According to DFT-PBEsol, Ti3Ni4Ge4 [Immm] has a density of states within about 0.4 eV of the Fermi energy of 0.602 states/eV per atom.

At the hybrid DFT (HSE06) level, Pt5Sn2 [P4/mmm] (+2% uniaxial strain along [110]) shows a calculated bandgap of 0.0 eV.

According to PET-OMat-S (machine-learned potential), Na$_3$ScCl$_6$ [#146] has an enthalpy of formation of -2.1 eV atom⁻¹.

According to HSE06+D3, SiNH$_6$F [#160] (at 2 gigapascals) (remark: doubtful: two programs disagree under rev-vdW-DF2) has a unit-cell parameter c of 14.28 Å and a minimum distance from H to its nearest neighbors of 1.049 Å.

At the vdW-DF-cx level, Y2O2Te [I4/mmm] (-1% biaxial strain in the (110) plane) (remark: doubtful) shows an electron effective mass of 2.13 m₀.

According to DFT (r2SCAN), Ruddlesden–Popper Sr3Ti2O7 [I4/mmm] (-4.5% biaxial strain in the (110) plane) has a m$_h$* (harmonic average over directions) of 1.408 m₀, an energy difference ΔE with respect to the unstrained lattice of 60.17 meV/atom and an avg. in-plane stress (+ = tension) of -17.54 GPa.

According to optB88-vdW, FeIr$_2$Zn [#123] ((001) in-plane biaxial strain of +2%) has a density of states within about 0.4 eV of the Fermi energy of 0.838 states/eV per atom and a maximum local spin moment of 2.489 μ_B.

According to rev-vdW-DF2, Ge$_2$Sb$_2$Se$_5$ [#164] (P$\bar{3}$m1-ordered, unlike-pair fraction 43%) has an energy per atom referenced to the P$\bar{3}$m1-ordered phase with 29% unlike pairs of 14.68 meV/atom.

At the DFT (r2SCAN) level, NaAg2TlSe2 [P-3m1] shows an atomic volume of 24 Å³/atom.

According to PBEsol+SOC, CoCu$_{15}$ [#187] (remark: doubtful) has a magnetic moment of 0.1 Bohr magnetons per atom.

At the DFT (r2SCAN) level, Fe$_2$AlB$_2$ MAB phase shows an atomic volume of 9 Å³/atom. As measured, Fe2AlB2 (Cmmm) has a volume of 9.28 Å³/atom (diffraction).

At the hybrid DFT (HSE06) level, Cd$_6$S$_2$Se$_3$Te [#8] ((001) in-plane biaxial strain of +0.8%) shows a distance from Se to its farthest first-shell neighbor of 2.700 Å and a perpendicular strain ε$_⊥$ along the (001) normal of -0.946 %.

At the DFT (r2SCAN) level, Ba$_2$CoOsO$_6$ [#225] (remark: not the ground state) shows a magnetic moment of 0.5 Bohr magnetons per atom.

At the r²SCAN+D3(BJ) level, As4SO7 [P-1] (on the lattice of P4SO7) shows a calculated bandgap of 3.1 eV.

At the TASK level, N [#71] (at 1.5 gigapascals) shows a calculated bandgap of 8.1 eV. As measured, N2 (Pa-3) has an optical gap of 8.5 eV (film, 6 K, VUV absorption).

At the DD-r²SCANH level, WAlO$_4$ [#12] ((100) in-plane biaxial strain of +3%) shows a calculated bandgap of 2.6 eV.

At the DFT (LDA) level, HfZrTaSe$_6$ [#156] ((0001) in-plane biaxial strain of +1%) shows a density of states within about 0.2 eV of the Fermi energy of 0.339 states/eV per atom.

According to hybrid DFT (HSE06), Cs$_6$OSe$_2$ [#164] (at 0.5 gigapascals) has a calculated lowest direct bandgap of 2.967 eV and a m$_h$* (harmonic average over directions) of 1.171 m₀.

According to DFT (r2SCAN), EuCu [#194] has a transverse acoustic velocity v$_T$ in polycrystalline form of 1.471 km/s and a Debye temperature derived from elastic moduli of 162.7 K.

At the EAM (force field) level, Pt$_2$AgCu$_4$ [#160] shows an elastic stiffness c44 of 32.99 GPa, a ν (Hill average) of 0.371, a longitudinal sound speed in the polycrystalline material of 3.797 km/s, a transverse acoustic velocity v$_T$ in polycrystalline form of 1.718 km/s and a Debye temperature derived from elastic moduli of 243.7 K.

According to PET-OMat-S (machine-learned potential), Cr$_8$Ir [#139] (uniaxially strained by -3% along [001]) has an atomic volume of 12 Å³/atom.

At the WC level, HfGe2 [Cmcm] (+2% uniaxial strain along [001]) shows a density of states within about 0.2 eV of the Fermi energy of 0.284 states/eV per atom.

According to DFT (r2SCAN), Ta$_7$Si [#139] has a calculated bandgap of 0.0 eV.

According to DFT (r2SCAN), Ag6ZnGa [P-6m2] (at 6 GPa) has a R at 589 nm of 82.77 %, a refractive index at 589 nm of 0.906, an extinction coefficient k at 589 nm of 4.170, a refractive index at 193 nm of 1.084 and an extinction coefficient k at 193 nm of 1.477.